First-principles data

When NiMnYGe₂ (#129) is calculated with r²SCAN, the volume is 17.0 Å³ per atom.
We ran r²SCAN on ZnSiO₃ (#119) and found that its shear modulus is 17 GPa and its Young's modulus is 48 GPa.
We ran optB86b-vdW on C2F4 (P21/c) and found that its volume is 12.7 Å³ per atom.
When Zn3Sc2N4 (P63/mmc) is calculated with r²SCAN, the formation energy is -0.98 eV per atom.
When Cu₃La₂O₆ (#35) is calculated with r²SCAN+U+rVV10, the net moment per magnetic atom with spins free to turn is 0.00 μB.
We ran r²SCAN+rVV10 on In₂TeSe₂ (#109) and found that its theoretical band gap is 1.74 eV.
When MoS2 (P42/nmc) is calculated with HSE06, the theoretical band gap is 0.00 eV.
When Sr3Ge2O7 (I4/mmm) is calculated with r²SCAN, the formation energy is -2.58 eV per atom.
We ran r²SCAN on Mn₂ZnCs₂TeF₆ (#20) and found that its largest altermagnetic splitting is 0.56 eV, its mean altermagnetic splitting is 0.153 eV and its lead of the best altermagnetic order over the best other is 3.6 meV per magnetic atom.
When Zr₃Ba₂S₈ (#12) is calculated with r²SCAN+rVV10, the formation energy is -2.03 eV per atom.
When BeFeSi (110) (#129) (no spin) is calculated with r²SCAN, the surface energy is 2.04 J/m².
When MgS (#215) is calculated with r²SCAN, the formation energy is -1.44 eV per atom. As measured, MgS (Fm-3m) has a formation enthalpy of -345 kJ/mol (298 K, thermochemical tables).